Compound & Space group & Functional & Remark & Result & measured \\
\hline
orthorhombic Pb$_{2}$Cs$_{3}$Br$_{3}$Cl$_{4}$ & Immm & r2SCAN+rVV10 & - & first-neighbor distance r(Pb–Cl) 2.79 Å; first-neighbor distance r(Pb–Br) 2.94 Å; first-neighbor distance r(Cs–Cl) 3.36 Å; first-neighbor distance r(Cs–Br) 3.75 Å & - \\
SeS & P1 & r2SCAN+rVV10 & - & mean atoms-in-molecules (AIM) basin volume for Se 27.0 Å^3; mean atoms-in-molecules (AIM) basin volume for S 24.4 Å^3 & - \\
monoclinic GaCrV & C2/m & r2SCAN & - & (ρλ)_max (worst transport axis) 27.1 ×10⁻¹⁶ Ω m² & - \\
CsSmO₂ & P6₃/mmc, No. 194 & GW (G₀W₀@r2SCAN) & 4f levels left out & calculated smallest direct gap 5.04 eV; QP renormalization factor Z$_{VBM}$ 0.76; quasiparticle residue at the bottom of the conduction band 0.85 & - \\
tetragonal Zn$_{3}$Ni$_{2}$ & P4/mmm & r2SCAN & - & bare conduction-electron plasma energy E$_{p}$ 5.69 eV; lowest unscreened intraband plasma energy over electric-field directions 5.11 eV; energy of the lowest plasmon mode 13.71 eV; −ε$_{1}$/ε$_{2}$ at 633 nm 0.58; solar absorptance of an opaque sample 34 %; T$_{vis}$ of a 10 nm film 33 % & - \\
rhombohedral IrMgLa$_{2}$O$_{6}$ & R$\bar{3}$ & r2SCAN & - & site-resolved magnetic moment (Ir) 0.46 μ_B & IrMgLa2O6 (P21/c): ordered moment = 0.6 μB (for Ir, new refinement of earlier neutron powder data) \\
rhombohedral K$_{2}$SiTe$_{3}$O$_{12}$ & R$\bar{3}$m & r2SCAN & - & electron effective mass 0.35 m₀ & - \\
triclinic C$_{13}$H$_{13}$N$_{3}$O$_{6}$ & P$\bar{1}$ & r2SCAN+rVV10 & - & mean atoms-in-molecules (AIM) basin volume for C 8.4 Å^3; mean atoms-in-molecules (AIM) basin volume for H 5.6 Å^3; mean atoms-in-molecules (AIM) basin volume for O 16.7 Å^3; mean atoms-in-molecules (AIM) basin volume for N 9.3 Å^3 & - \\
orthorhombic MgTeO$_{4}$ & Pbcn & r2SCAN & - & effective hole mass along the crystallographic c axis 4.1 m₀; m$_{h}$* (∥ a) 4.3 m₀; hole effective mass along the b axis 14 m₀ & - \\
monoclinic Sr$_{4}$GeBr$_{4}$ & C2/m & r2SCAN+rVV10 & - & electron effective mass 0.48 m₀ & - \\
orthorhombic InScMnS$_{3}$ & Cmcm & r2SCAN & - & heat of formation -1.32 eV per atom & - \\
tetragonal Pt$_{2}$FeMo & I4/mmm & r2SCAN & - & ε$_{2}$^inter(0.5 eV) 54; ε$_{2}$^inter(0.75 eV) 50; ε$_{2}$^inter(1 eV) 43; ε$_{2}$^inter(1.25 eV) 42; ε$_{2}$^inter(1.5 eV) 41; ε$_{2}$^inter(2 eV) 32 & - \\
hexagonal Ta$_{2}$TeSe$_{3}$ & P$\bar{6}$m2 & r2SCAN+rVV10 & - & (ρλ)_max (worst transport axis) 296 ×10⁻¹⁶ Ω m²; spin polarization P of the electric current -8 % & - \\
hexagonal NiFeGe & P6$_{3}$/mmc & HSE06 & - & calculated bandgap energy 0.00 eV & - \\
orthorhombic UFrSbO$_{6}$ & Imma & r2SCAN shifted to the HSE06 gap & - & static index of refraction (electronic only) 1.97; ε$_{inf}$ 3.86; real refractive index (589 nm) 2.02; double refraction at long wavelengths 0.014; refractive-index anisotropy at 589 nm 0.020; reciprocal dispersive power 23 & - \\
NbO-type MoN & - & r2SCAN & - & bare conduction-electron plasma energy E$_{p}$ 5.32 eV; energy of the lowest plasmon mode 14.18 eV; −ε$_{1}$/ε$_{2}$ at 633 nm 0.04; solar absorptance of an opaque sample 44 %; T$_{vis}$ of a 10 nm film 21 %; average imaginary part of the interband relative permittivity (800–2500 nm) 13 & - \\
rhombohedral Ca$_{4}$C$_{3}$S & R3m & r2SCAN+rVV10 & - & bulk elastic modulus 50 GPa & - \\
tetragonal V$_{5}$CuLi$_{4}$O$_{15}$Cl & P4 & r2SCAN+U & - & heat of formation -2.18 eV per atom & - \\
monoclinic AlNi$_{2}$La$_{2}$ & C2/c & r2SCAN & - & occupation n_5d per La atom 2.4; centroid of the occupied La 5d PDOS (E$_{F}$ = 0) -2.16 eV; occupation n_4f per La atom 0.2; centroid of the occupied La 4f PDOS (E$_{F}$ = 0) -1.55 eV; occupation n_3d per Ni atom 8.9; centroid of the occupied Ni 3d PDOS (E$_{F}$ = 0) -1.92 eV & - \\
triclinic Au$_{7}$Pd$_{4}$Y & P$\bar{1}$ & r2SCAN & - & occupation n_4d per Y atom 2.1; centroid of the occupied Y 4d PDOS (E$_{F}$ = 0) -3.71 eV; occupation n_4d per Pd atom 9.4; centroid of the occupied Pd 4d PDOS (E$_{F}$ = 0) -2.33 eV; occupation n_5d per Au atom 9.7; centroid of the occupied Au 5d PDOS (E$_{F}$ = 0) -4.42 eV & - \\
orthorhombic Zn$_{9}$Au$_{2}$Sc$_{3}$ & Immm & r2SCAN & - & (ρλ)_max (worst transport axis) 17.4 ×10⁻¹⁶ Ω m² & - \\
orthorhombic SnPd$_{3}$La$_{4}$ & Pmm2 & r2SCAN & - & elastic constant C$_{11}$ 85.6 GPa; elastic constant C$_{12}$ 53.0 GPa; elastic constant C$_{13}$ 55.1 GPa; elastic constant C$_{22}$ 83.2 GPa; elastic constant C$_{23}$ 58.4 GPa; elastic constant C$_{33}$ 87.8 GPa & - \\
Rb(H2Se)(SeH) & Cmc21 & r2SCAN+rVV10 & - & valence-band separation E$_{v1}$ − E$_{v2}$ 0.00 eV & - \\
orthorhombic V$_{2}$InO$_{5}$ & Cmcm & r2SCAN+U & - & elastic constant C$_{44}$ 76.0 GPa; elastic constant C$_{55}$ 65.4 GPa; elastic constant C$_{66}$ 42.7 GPa & - \\